Calculated properties

* Bi2Ga4O9 (bismuth gallium oxide) (space group Pbam): SCAN calculated band gap 3.21 eV [observed: band gap 2.75 eV (powder)]
* SrZrO3 (strontium zirconium oxide) (space group Pnma): vdW-DF3-opt2 mean atomic volume 13.8 A^3/atom [observed: volume 13.79 Å³/atom (diffraction)]
* LaCu2 intermetallic (space group P6/mmm): optB88-vdW lattice parameter a 4.336 Å, c 3.833 Å [observed: a = 4.345, c = 3.819 Å (diffraction)]
* monoclinic NiP2: vdW-DF2 formation energy from the elements -0.30 eV atom⁻¹ [observed: formation enthalpy -40 kcal/mol (298 K)]
* cubic EuO3Ti: rVV10 formation energy from the elements -3.38 eV atom⁻¹
* orthorhombic PdS2 (space group Pbca): rVV10 lattice parameter a 5.586 Å, lattice constant b 5.662 Å, c 7.528 Å [observed: a = 5.46, b = 5.541, c = 7.531 Å (powder, on the paper's own axes)]
* spinel CdS4Yb2: RPBE (remark: in its own antiferromagnetic order) total magnetic moment per atom 0.00 μ_B/atom
* L21 Co2GeMn: MS2 mean atomic volume 11.4 A^3/atom
* BFeO4Pb (space group Pnma): PBEsol spin magnetic moment μS on the iron atom 3.35 Bohr magnetons
* LiLuF4 (space group I41/a): r2SCAN elastic stiffness constant C33 183 GPa, elastic stiffness constant C44 42.7 GPa, elastic stiffness constant C66 22.3 GPa
* BaCuFTe (space group P4/nmm): SCAN calculated Eg (direct) 1.07 eV [observed: band gap 2.3 eV (P4/nmm, 298 K, bulk)]
* Au (space group Fm-3m): optB86b-vdW elastic stiffness constant C33 172 GPa, elastic stiffness constant C44 31.2 GPa, elastic stiffness constant C66 31.2 GPa [observed: C44 42 GPa (cubic, single crystal, 296.5 K)]